[r2SCAN+rVV10] chalcostibite copper antimony disulphide (remark: without LO-TO splitting): top zone-centre optical mode = 347 1/cm; vs experiment: CuSbS2 (chalcostibite, Pnma): highest zone-centre phonon = 335 cm⁻¹ (film, Raman)
[r2SCAN+U] Ba3Fe2RhO9 (space group P6_3mc) (remark: without LO-TO splitting): top zone-centre optical mode = 723 1/cm
[r2SCAN+U] lanthanum manganese oxide (space group Pnma) (remark: has imaginary modes; without LO-TO splitting): top zone-centre optical mode = 556 1/cm; vs experiment: highest zone-centre phonon = 645 cm⁻¹ (Jahn-Teller distorted perovskite, single crystal, 10 K, far-infrared reflectance)
[r2SCAN+rVV10] SnSe3 (space group P21/m) (remark: without LO-TO splitting): top zone-centre optical mode = 335 1/cm
[r2SCAN] lanthanum orthotellurate (space group P321) (remark: has imaginary modes; without LO-TO splitting): top zone-centre optical mode = 724 1/cm
[r2SCAN] La3InCrS7 (space group P1) (remark: without LO-TO splitting): top zone-centre optical mode = 357 1/cm
[r2SCAN] Zr6Co23 (space group Fm-3m) (remark: without LO-TO splitting): top zone-centre optical mode = 317 1/cm
[r2SCAN+rVV10] MgV2O2F8 (space group C2/m) (remark: without LO-TO splitting): top zone-centre optical mode = 1129 1/cm